Computed values

[DFT (LDA)] SbGaO2S (space group P4mm): bulk modulus = 113 GPa
[MACE-MPA-0 (machine-learned potential)] LiZrPdGa (space group P-43m) (remark: without LO-TO splitting): highest-frequency Γ mode without LO–TO splitting = 445 1/cm
[hybrid DFT (HSE06)] Sr3Fe2SnO9 (space group P-3m1): theoretical E_gap = 0.00 eV
[hybrid DFT (HSE06)] Pb6SiO8 (space group F-43m): theoretical E_gap = 3.20 eV
[DFT (LDA)] MgNi2Ga (space group P4_2/mmc) (remark: doubtful: it includes the strain energy of another functional's geometry): ΔE relative to the Fm-3m configuration = 9.028 meV atom⁻¹
[hybrid DFT (HSE06)] YRh2B2C (space group I4/mmm): lowest zone-centre optic mode frequency (negative when imaginary) = 109.7 1/cm
[N12] Co2PtPd (space group Pmmm): theoretical E_gap = 0.00 eV
[DFT-PBEsol] ScGa2AlN4 (space group Pmm2): formation energy per atom = -1.06 eV atom⁻¹
[GW (G₀W₀@r²SCAN)] chalcopyrite MgSiP2 (space group I-42d), -1.5% uniaxial deformation along [110]: theoretical E_gap = 2.26 eV [measured: unstrained MgSiP2 (chalcopyrite, I-42d): band gap 2.34 eV (UV-vis-NIR transmittance)]
[DFT-PBEsol] In (space group R-3m): D(E) averaged from about 0.4 eV below to about 0.4 eV above E_F = 0.406 states/eV per atom
[HSE06+BSE] C4H5F3O3 (space group P-1), at 4.5 GPa: E_B of the lowest-lying direct exciton = 3.719 eV, photon energy of the first optically allowed exciton resonance = 5.486 eV, refractive index at 589 nm including excitonic effects = 1.631
[r²SCAN+D3(BJ)] ZrSeTe (space group P2_1/m), P = 2 GPa: volume per atom = 26.9 Å3/atom
[DFT (LDA)] MgPt2Al (space group P4/mmm), -0.5% uniaxial deformation along [001]: volume per atom = 14.5 Å3/atom
[DFT (r2SCAN)] Sc6C3N2 (space group R-3m): volume per atom = 15.3 Å3/atom
[optB86b-vdW] Ta2Se5 (space group Pmmn), ε_biax = -3% in the (001) plane: theoretical E_gap = 0.46 eV
[rVV10] C7H6N4Se3 (space group P-1), at the lattice parameters of C7H6N4S3 (remark: doubtful): CBM effective mass = 1.68 m_0